DFT results

Q: What does r²SCAN+U give for Cr2SiO4 [I41/amd]?
A: The volume is 11.8 Å³/atom.
As measured, Cr2SiO4 (Fddd) has a volume of 10.89 Å³/atom (diffraction).

Q: What does r²SCAN+D3 give for trigonal ClCuN [P3m1, trigonal]?
A: The calculated least direct gap is 1.34 eV.